{"formula": "tetragonal perovskite SRO", "sg": "I4/mcm", "experiment": "SrRuO3 (Pnma): ordered moment 1.4 μB (for Ru, at a low temperature, by neutron diffraction, on a powder)", "xc": "DFT (PBEsol)", "electronic DOS in a window of about ±0.4 eV centered on the Fermi energy [states/eV per atom]": 0.576, "electron spin polarization in an energy window around E_F [%]": -17.06, "largest on-site spin moment [μB]": 1.094}
{"formula": "Ga2AsN3", "sg": "R3", "xc": "r2SCAN meta-GGA", "electronic DOS in a window of about ±0.4 eV centered on the Fermi energy [states/eV per atom]": 0.137}
{"formula": "NbW3S7Se", "sg": "P3m1", "xc": "r²SCAN+rVV10", "electronic DOS in a window of about ±0.4 eV centered on the Fermi energy [states/eV per atom]": 0.183}
{"formula": "HfRu2IrO8", "sg": "Pmmm", "case": "+4.5% equibiaxial strain in (100)", "xc": "DFT-LDA", "electronic DOS in a window of about ±0.4 eV centered on the Fermi energy [states/eV per atom]": 0.666}
{"formula": "Na9Sn4", "sg": "Cmcm", "case": "(001) in-plane biaxial strain of +3%, no out-of-plane cell relaxation", "xc": "r2SCAN meta-GGA", "electronic DOS in a window of about ±0.4 eV centered on the Fermi energy [states/eV per atom]": 0.293, "total energy per atom referenced to zero strain [meV/atom]": 8.653, "average in-plane stress (tensile positive) [GPa]": 1.539}
{"formula": "Ge2SiC", "sg": "Pmm2", "xc": "PW91", "electronic DOS in a window of about ±0.4 eV centered on the Fermi energy [states/eV per atom]": 0.140}
{"formula": "Nb7Co6", "sg": "R-3m", "case": "+2% equibiaxial strain in (0001)", "xc": "DFT-LDA", "electronic DOS in a window of about ±0.4 eV centered on the Fermi energy [states/eV per atom]": 1.072}
{"formula": "ordered Sn0.25Ge0.75", "sg": "Cm", "xc": "r2SCAN meta-GGA", "electronic DOS in a window of about ±0.4 eV centered on the Fermi energy [states/eV per atom]": 0.058}